Simulation summary

PBEsol run on HgGaAlS3Se in P1, -2% biaxial strain in the (010) plane finished: atomic volume = 22.4 Å^3/atom
HSE06 run on CdHgO2 in P63/mmc finished: atomic volume = 16.6 Å^3/atom [observed: CdHgO2 (C2/m): volume = 15.04 Å³/atom (diffraction)]
HSE06 run on AlGa2P2Sb in Imm2 finished: atomic volume = 23.1 Å^3/atom
r²SCAN run on Sc4Ga2CN in P-3m1 finished: atomic volume = 16.4 Å^3/atom
PET-OMat-S (machine-learned potential) run on LaSc2In2Ga in I4/mmm finished: atomic volume = 24.0 Å^3/atom
MACE-MPA-0 (machine-learned potential) run on HfTi2Os3Al6 in Imm2 (remark: doubtful: it relaxed to a cell whose proportions differ from the given one's by over 8%) finished: atomic volume = 15.2 Å^3/atom
SevenNet-0+D3(BJ) (machine-learned potential) run on Sr6GeO8 in Fm-3m finished: atomic volume = 16.7 Å^3/atom
PBEsol run on In3Al4P4As3 in R3m, at 3 GPa finished: atomic volume = 22.6 Å^3/atom
TM run on BaCaHgF6 in Imm2 finished: atomic volume = 15.7 Å^3/atom
PBEsol run on Nb2Fe in P-3m1 finished: atomic volume = 14.9 Å^3/atom
SevenNet-l3i5 (machine-learned potential) run on La2AgIn3 in Cm finished: atomic volume = 28.0 Å^3/atom
HSE06 run on Li3LaBi2 in P-3m1 finished: atomic volume = 24.2 Å^3/atom [observed: volume = 24.06 Å³/atom (200 K, diffraction)]
PBEsol run on C54 TiGe2, +1% biaxial strain in the (100) plane finished: atomic volume = 15.7 Å^3/atom [observed: unstrained TiGe2 (Fddd): volume = 15.97 Å³/atom (diffraction)]
r2SCAN+SOC run on CaY2SbN in P4/mmm finished: atomic volume = 22.0 Å^3/atom
PBEsol run on Mo2Ag2Cu in I4mm finished: atomic volume = 14.9 Å^3/atom
LDA run on CdBiS2Br in C2/m finished: atomic volume = 23.9 Å^3/atom [observed: volume = 24.94 Å³/atom (293 K, diffraction)]